Simulation summary

At the HSE06+D3 level, orthorhombic H5NCl2 (space group Imm2) (under 8 GPa pressure) shows a volume of 11 A^3/atom.
At the rVV10 level, trigonal Ga2AlN3 (space group P3m1) (+1.5% [0001] uniaxial strain) shows a volume of 12 A^3/atom.
At the DFT (PBEsol) level, monoclinic Zn2GeSiSb2As2 (space group C2) shows a volume of 25 A^3/atom.
At the HISS level, monoclinic Ta3Nb3As3Sb2P (space group C2) (under 6 GPa pressure) shows a volume of 17 A^3/atom.
At the AM05 level, cubic CoN (cobalt mononitride) (space group F-43m) shows a volume of 9 A^3/atom.
At the rVV10 level, TiPtSSe3 (space group Pm) shows a volume of 22 A^3/atom.
According to HSE06+D3(BJ), monoclinic SO2 (sulfur dioxide) (space group C2/c) (remark: doubtful: it relaxed to a cell whose proportions differ from the given one's by over 8%) has a volume of 14 A^3/atom. Experimentally, SO2 (Aea2) has a volume of 18.45 Å³/atom (143 K, diffraction).
According to r2SCAN meta-GGA, rhombohedral CaMgTi2O6 (space group R3) has a volume of 11 A^3/atom.
According to PET-MAD-S 1.6 (machine-learned potential), chalcopyrite silver gallium sulfide (space group I-42d) (+1.5% [001] uniaxial strain) has a volume of 22 A^3/atom. Measurements on unstrained AgGaS2 (I-42d) find a volume of 21.30 Å³/atom (diffraction).
According to DFT (PBEsol), cubic zirconium nitride (biaxially strained by -2.4% in the (111) plane) has a volume of 11 A^3/atom. Measurements on unstrained ZrN (Fm-3m) find a volume of 11.99 Å³/atom (diffraction).
At the DFT-LDA level, rhombohedral Pb4SSeTe2 (space group R-3m) shows a volume of 29 A^3/atom.
At the r2SCAN meta-GGA level, tetragonal Cd5Cu (space group P4/mmm) shows a volume of 20 A^3/atom.
At the PET-OMat-S (machine-learned potential) level, monoclinic CaMg2Ga2N4 (space group Cm) shows a volume of 13 A^3/atom.
According to r2SCAN meta-GGA, hexagonal PtNi5 (space group P-6m2) has a volume of 12 A^3/atom.
According to HSE06 hybrid DFT, orthorhombic YLuCo2C2 (space group Fmmm) (remark: doubtful) has a volume of 15 A^3/atom.
According to DFT (PBEsol), RuAl2 (space group Fddd) (+0.5% biaxial strain in the (100) plane) has a volume of 14 A^3/atom.
According to SCAN+rVV10, SiTe2 (space group I-42d) has a volume of 33 A^3/atom.
According to r²SCAN-L, tetragonal SrAg2GaSi (space group I4mm) has a volume of 21 A^3/atom.
At the PET-OMat-S+D3(BJ) (machine-learned potential) level, ferroelectric LiNbO3 (space group R3c) (+0.5% biaxial strain in the (0001) plane) shows a volume of 11 A^3/atom. As measured, unstrained LiNbO3 (R3c) has a volume of 10.62 Å³/atom (293 K, diffraction).
At the DFT (PBEsol) level, tetragonal PrAgGa2Al (space group I-4m2) shows a volume of 19 A^3/atom.
According to DFT (PBEsol), cubic NaSrAs (space group F-43m) has a volume of 30 A^3/atom. Experiment gives NaSrAs (P-62m) a volume of 27.04 Å³/atom (diffraction).
At the SCAN+rVV10 level, rhombohedral Ir4Cu3 (space group R3) (under 10 GPa pressure) shows a volume of 12 A^3/atom.
According to DFT (PBEsol), YLuV2Se8 (space group I-4) has a volume of 24 A^3/atom.
At the DFT (PBEsol) level, rhombohedral ordered CdS0.4Se0.6 (space group R3m) (biaxially strained by -1% in the (0001) plane) shows a volume of 26 A^3/atom.